Calculated properties

- Sc6RhTe2 (P-62m, No. 189): r2SCAN (remark: the magnetic order is undecided) largest site-resolved magnetic moment 0.10 Bohr magnetons, net magnetization 0.06 T, absolute value of the spin polarization at E_F 14 %, energy change from FM to the most stable non-FM ordering 2 meV per magnetic atom
- Co5Ni4 (I4/mmm): r2SCAN largest site-resolved magnetic moment 1.97 Bohr magnetons, net magnetization 1.44 T, absolute value of the spin polarization at E_F 70 %, energy change from FM to the most stable non-FM ordering 110 meV per magnetic atom
- Fe3Pt13 (Amm2, No. 38): r2SCAN largest site-resolved magnetic moment 3.49 Bohr magnetons, net magnetization 0.74 T, absolute value of the spin polarization at E_F 31 %, energy change from FM to the most stable non-FM ordering 21 meV per magnetic atom
- CaFe3Ti4O12 (Im-3, No. 204): r2SCAN+U (remark: the magnetic order is undecided) largest site-resolved magnetic moment 3.42 Bohr magnetons, net magnetization 0.67 T, energy change from FM to the most stable non-FM ordering 0.0 meV per magnetic atom [lab value: ordered moment = 3.78 μB (for Fe, 1.5 K, neutron powder diffraction)]
- Ba2VO4 (P2_1/c, No. 14): r2SCAN (remark: the magnetic order is undecided) largest site-resolved magnetic moment 0.67 Bohr magnetons, net magnetization 0.10 T, energy change from FM to the most stable non-FM ordering 0.0 meV per magnetic atom
- Tb2FeSi2 (C2/m): r2SCAN+rVV10 (remark: 4f moments left out) largest site-resolved magnetic moment 2.40 Bohr magnetons, net magnetization 0.00 T, absolute value of the spin polarization at E_F 0.00 %, energy change from FM to the most stable non-FM ordering -75 meV per magnetic atom
- FeCo6 (R-3, No. 148): r2SCAN largest site-resolved magnetic moment 2.88 Bohr magnetons, net magnetization 2.07 T, absolute value of the spin polarization at E_F 65 %, energy change from FM to the most stable non-FM ordering 177 meV per magnetic atom
- Cu2CoO4 (Fd-3m): r2SCAN+U+rVV10 largest site-resolved magnetic moment 2.27 Bohr magnetons, net magnetization 0.17 T, absolute value of the spin polarization at E_F 12 %, energy change from FM to the most stable non-FM ordering -110 meV per magnetic atom
- Co13Ga3 (Amm2, No. 38): r2SCAN largest site-resolved magnetic moment 1.89 Bohr magnetons, net magnetization 1.38 T, absolute value of the spin polarization at E_F 35 %, energy change from FM to the most stable non-FM ordering 71 meV per magnetic atom
- Ba7FeNb4V4O24 (C2, No. 5): HSE06 largest site-resolved magnetic moment 3.40 Bohr magnetons, net magnetization 0.00 T, energy change from FM to the most stable non-FM ordering -18 meV per magnetic atom
- Mn3TeO6 (R-3): HSE06 largest site-resolved magnetic moment 4.20 Bohr magnetons, net magnetization 0.00 T, energy change from FM to the most stable non-FM ordering -19 meV per magnetic atom
- Na3GdI2Br4 (C2, No. 5): r2SCAN (remark: the magnetic order is undecided) largest site-resolved magnetic moment 6.98 Bohr magnetons, net magnetization 0.24 T, energy change from FM to the most stable non-FM ordering 0.0 meV per magnetic atom
- CoZrF6 (R-3): r2SCAN+rVV10 largest site-resolved magnetic moment 2.62 Bohr magnetons, net magnetization 0.00 T, energy change from FM to the most stable non-FM ordering -1 meV per magnetic atom
- U3Co2Ge7 (Cmmm): r2SCAN largest site-resolved magnetic moment 2.40 Bohr magnetons, net magnetization 0.00 T, absolute value of the spin polarization at E_F 0.00 %, energy change from FM to the most stable non-FM ordering -45 meV per magnetic atom
- NdCrO3 (Pnma): r2SCAN (remark: 4f moments left out) largest site-resolved magnetic moment 2.34 Bohr magnetons, net magnetization 0.00 T, energy change from FM to the most stable non-FM ordering -58 meV per magnetic atom [lab value: ordered moment = 2.6 μB (orthorhombic perovskite, for Cr, neutron diffraction)]
- Pb3Fe2Te2O12 (Cc, No. 9): HSE06 largest site-resolved magnetic moment 4.03 Bohr magnetons, net magnetization 0.00 T, energy change from FM to the most stable non-FM ordering -38 meV per magnetic atom
- MnCoGe (P6_3mc, No. 186): r2SCAN (remark: the magnetic order is undecided) largest site-resolved magnetic moment 3.55 Bohr magnetons, net magnetization 0.00 T, absolute value of the spin polarization at E_F 0.00 %, energy change from FM to the most stable non-FM ordering -2 meV per magnetic atom [lab value: MnCoGe (TiNiSi type, Pnma): saturation moment per atom = 1.29 μB; MnCoGe (hexagonal Ni2In-type, P63/mmc): ordered moment = 2.4 μB (for Mn, NMR)]
- Zr4MnCu (I422, No. 97): r2SCAN largest site-resolved magnetic moment 3.23 Bohr magnetons, net magnetization 0.00 T, absolute value of the spin polarization at E_F 0.00 %, energy change from FM to the most stable non-FM ordering -22 meV per magnetic atom
- Zn8CrTi7N16 (P1, No. 1): r2SCANh (remark: the magnetic order is undecided) largest site-resolved magnetic moment 1.60 Bohr magnetons, net magnetization 0.06 T, energy change from FM to the most stable non-FM ordering 0.0 meV per magnetic atom
- V2Ru3Si (P-3m1): r2SCAN largest site-resolved magnetic moment 0.70 Bohr magnetons, net magnetization 0.00 T, absolute value of the spin polarization at E_F 0.00 %, energy change from FM to the most stable non-FM ordering -18 meV per magnetic atom
- La7MnTa8O8N16 (P1, No. 1): HSE06 (remark: the magnetic order is undecided) largest site-resolved magnetic moment 3.29 Bohr magnetons, net magnetization 0.09 T, energy change from FM to the most stable non-FM ordering 0.0 meV per magnetic atom
- Hg8Cd3WTe12 (P1, No. 1): r2SCAN+rVV10 (remark: the magnetic order is undecided) largest site-resolved magnetic moment 0.76 Bohr magnetons, net magnetization 0.00 T, absolute value of the spin polarization at E_F 0.00 %, energy change from FM to the most stable non-FM ordering -2 meV per magnetic atom
- Sc2Mn3Ir (C2/m, No. 12): r2SCAN (remark: the magnetic order is undecided) largest site-resolved magnetic moment 3.37 Bohr magnetons, net magnetization 0.28 T, absolute value of the spin polarization at E_F 0.00 %, energy change from FM to the most stable non-FM ordering -215 meV per magnetic atom
- Yb3Ga5O12 (Ia-3d, No. 230): HSE06+D3 (remark: the magnetic order is undecided) largest site-resolved magnetic moment 0.98 Bohr magnetons, net magnetization 0.00 T, energy change from FM to the most stable non-FM ordering 0.0 meV per magnetic atom